Calculated properties

[DFT (LDA)] L10 FeAu (remark: doubtful: it includes the strain energy of another functional's geometry): energy of formation = 0.26 eV per atom
[DFT-r2SCAN] Ru7PtNi2 [P3m1, no. 156]: energy of formation = 0.09 eV per atom
[DFT-PBEsol] GeSb3 [R-3m, no. 166]: energy of formation = 0.08 eV per atom
[DFT-r2SCAN] Np2Rh2Sn [P4/mbm, no. 127]: energy of formation = -0.72 eV per atom
[PBEsol+D3(BJ)] MgSn2Zn3O6 [P4mm, no. 99] (remark: doubtful: it includes the strain energy of another functional's geometry): energy of formation = -1.33 eV per atom
[DFT-r2SCAN] InGaAlTe4 [P-4, no. 81], P-4 ordering, 67% unlike pairs (remark: doubtful: it includes the strain energy of another functional's geometry): energy of formation = -0.38 eV per atom
[DFT (LDA)] GaS [P63/mmc], started as wurtzite (remark: doubtful: it includes the strain energy of another functional's geometry): energy of formation = -0.46 eV per atom [experiment: GaS (hexagonal, P63/mmc): formation enthalpy = -209.2 kJ/mol (298 K)]
[DFT (LDA)] BaSrTiSe4 [P2_1/m, no. 11] (remark: doubtful: it includes the strain energy of another functional's geometry): energy of formation = -1.64 eV per atom
[DFT-HSE06] Hf2MoSiC4 [P3m1, no. 156] (remark: doubtful: it includes the strain energy of another functional's geometry): energy of formation = 0.04 eV per atom
[DFT-PBEsol] Sc2FeIn4Sn2 [I4/mmm, no. 139]: energy of formation = -0.27 eV per atom
[optB88-vdW] TiTa2VC3 [R3m, no. 160] (remark: doubtful: it includes the strain energy of another functional's geometry): energy of formation = -0.70 eV per atom
[DFT (LDA)] MgPbSnTe3 [P3m1]: energy of formation = -0.47 eV per atom
[DFT-PBEsol] Ga5Al2N7 [Imm2, no. 44], Imm2 ordering, 29% unlike pairs: energy of formation = -0.87 eV per atom
[DFT-PBEsol] Pb4Hf3O10 [I4/mmm, no. 139]: energy of formation = -2.43 eV per atom
[WC] AuRhGeS4 [Imma, no. 74]: energy of formation = -0.41 eV per atom
[WC] In2Rh [I4/mcm, no. 140] (remark: doubtful: it includes the strain energy of another functional's geometry): energy of formation = -0.32 eV per atom
[optB88-vdW] Ga3Se4 [R-3m] (remark: doubtful: it includes the strain energy of another functional's geometry): energy of formation = -0.46 eV per atom
[BEEF-vdW] Zr4TaC5 [I4/m]: energy of formation = -0.89 eV per atom
[PET-OMat-S (machine-learned potential)] ZnCd3Te4 [Pm-3m]: energy of formation = -0.24 eV per atom
[DFT-PBEsol] TaCr2 [P63/mmc]: energy of formation = -0.11 eV per atom [experiment: TaCr2 (Fd-3m): formation enthalpy = -26.99 kJ/mol, or -0.09323 eV/atom (298 K, heat capacity combined with earlier thermochemical measurements)]
[DFT-r2SCAN] In3Al2P3As2 [R3m]: energy of formation = -0.47 eV per atom
[r2SCAN-L] CdZn2S2Se [R3m, no. 160]: energy of formation = -0.80 eV per atom
[rev-vdW-DF2] NbWTi2Te8 [Pmm2]: energy of formation = -0.42 eV per atom
[DFT-PBEsol] WIr5 [Amm2, no. 38]: energy of formation = -0.17 eV per atom
[vdW-DF] Mg5Zn2Se3Te4 [R3m, no. 160] (remark: doubtful: it includes the strain energy of another functional's geometry): energy of formation = -0.97 eV per atom
[DFT-HSE06] SrGa2AsPO7 [R3, no. 146]: energy of formation = -2.06 eV per atom
[DFT (LDA)] Cr2Ga2Se5 [P-3m1, no. 164]: energy of formation = -0.34 eV per atom
[DFT-PBEsol] La2Y2In2O [I4/mmm, no. 139]: energy of formation = -1.21 eV per atom
[DFT-HSE06] Ni4AuAl3 [P4/mmm, no. 123] (remark: doubtful: it includes the strain energy of another functional's geometry): energy of formation = -0.55 eV per atom
[DFT-PBEsol] GaAlN2 [P3m1, no. 156], P3m1 ordering, 25% unlike pairs: energy of formation = -1.07 eV per atom
[TM] AlHfTaO6 [P4_2nm, no. 102] (remark: doubtful: it includes the strain energy of another functional's geometry): energy of formation = -3.17 eV per atom
[DFT-r2SCAN] chalcopyrite copper gallium disulfide: energy of formation = -0.72 eV per atom